DFT results

compound; space group; system; theory; remark; result; experiment
Zn₃SiO₅; P4/nmm, No. 129; -0.5% biaxial strain in the (001) plane; PBE; -; CBM effective mass 0.28 m_e; -
BaCaTiSnO6; I-4; -; MACE-MPA-0+D3(BJ) (machine-learned potential); -; mean atomic volume 12.8 Å³ per atom; -
Ga₂AlP₂As; P3m1, No. 156; -; GFN1-xTB (tight binding); -; mean atomic volume 22.4 Å³ per atom; -
Sn₃Si₅; P4̄3m, No. 215; on the lattice of Si5Ge3; PET-OMAD-S (machine-learned potential); -; lowest zone-centre optic mode frequency (negative when imaginary) -46.75 cm-1; -
Rb₂Ge₂Br₃I₃; Cm, No. 8; -; PET-OMat-S (machine-learned potential); -; mean atomic volume 43.6 Å³ per atom; -
Rh₃Cu₃In₂; R3̄m, No. 166; -; PBE; -; "density 9.988 g cm⁻³; average distance from each atom to its closest neighbor 2.658 angstrom; cell length a 4.435 angstrom; c lattice constant 21.34 angstrom; average nearest-neighbor distance at the 14-coordinate In site 2.879 angstrom"; -
SnSiSSe₃; -; 2D sheet, -1.2% biaxial strain in its plane; MACE-MPA-0 (machine-learned potential); -; "energy relative to the unstrained structure 3.624 meV atom⁻¹; mean in-plane 2D stress (positive = tensile) -1.309 N/m"; -
InAlP₂; P4̄m2, No. 115; -1% biaxial strain in the (001) plane; PBEsol; -; static k value 12.1; -
HfZrO4; Pc; +2.25% biaxial strain in the (010) plane, other dimensions held; PBE; -; "mh* (harmonic average over directions) 1.868 m_e; energy relative to the unstrained structure 17.01 meV atom⁻¹; average in-plane stress (tensile positive) 10.64 GPa"; -
OsSnO; Pmn2₁, No. 31; -; PBEsol; without LO-TO splitting; highest Γ-point phonon frequency 566 cm-1; -
WMoS₄; C2/m, No. 12; at 6 GPa; GFN1-xTB (tight binding); doubtful; CBM effective mass 0.89 m_e; -
GaAlN₂; P3m1, No. 156; +3% biaxial strain in the (0001) plane; vdW-DF2; -; CBM effective mass 0.23 m_e; -
NiAgCu₂; P4mm, No. 99; -; SevenNet-0 (machine-learned potential); -; enthalpy of formation 0.10 eV/atom; -
Ti4Si3Ge; P2/m; +0.75% uniaxial strain along [100]; PBE; -; "density of electronic states g(E) within roughly 0.2 eV on either side of the Fermi level 0.543 states/eV per atom; energy relative to the unstrained structure 0.204 meV atom⁻¹; uniaxial stress (+ tensile, − compressive) 0.752 GPa"; -
CaCdTe₂Se₈; I4̄, No. 82; at 4 GPa; PBEsol; -; "cell length a 6.181 angstrom; c lattice constant 15.41 angstrom; density 5.865 g cm⁻³; average distance from each atom to its closest neighbor 2.660 angstrom; average nearest-neighbor distance at the 8-coordinate Cd site 2.844 angstrom"; -
GaAlNP; P3m1, No. 156; -2% uniaxial strain along [11-20]; PBEsol; -; "energy relative to the unstrained structure 2.389 meV atom⁻¹; uniaxial stress (+ tensile, − compressive) -2.505 GPa"; -
trigonal Te; P3121; +2% biaxial strain in the (0001) plane; r2SCAN; -; mean atomic volume 37.5 Å³ per atom; unstrained Te (P3121): volume = 33.99 Å³/atom (diffraction)
Li4NiHg2Sn; R3m; -0.8% uniaxial strain along [0001]; r2SCAN; -; theoretical bandgap energy 0.00 eV; -
SrRuO3; I4/mcm; -2.4% biaxial strain in the (001) plane; PBE; -; magnetic moment per atom 0.37 μB per atom; unstrained SrRuO3 (perovskite): saturation moment per atom = 0.32 μB (approximate, ground state)
HfPtS₄; C2/m, No. 12; -; PET-MAD-S 1.6+D3(BJ) (machine-learned potential); -; enthalpy of formation -1.12 eV/atom; -
TaNb₃S₈; Cmmm, No. 65; -; PBE; doubtful: it includes the strain energy of another functional's geometry; enthalpy of formation -0.88 eV/atom; -
Ba₂ScBiO₆; P4/mmm, No. 123; -; MACE-MPA-0 (machine-learned potential); -; lowest zone-centre optic mode frequency (negative when imaginary) 67.80 cm-1; -
SbNi₃F₁₂; Im3̄m, No. 229; -; r2SCAN; -; magnetic moment per atom 0.31 μB per atom; -
4H-SiC; P63mc; +0.75% biaxial strain in the (0001) plane; GW (G0W0@PBEsol); -; theoretical minimum direct energy gap 4.378 eV; unstrained SiC (3C, F-43m): smallest direct gap = 5.8 eV (X5v-X1c critical point transition, assigned with band calculation, reflectivity)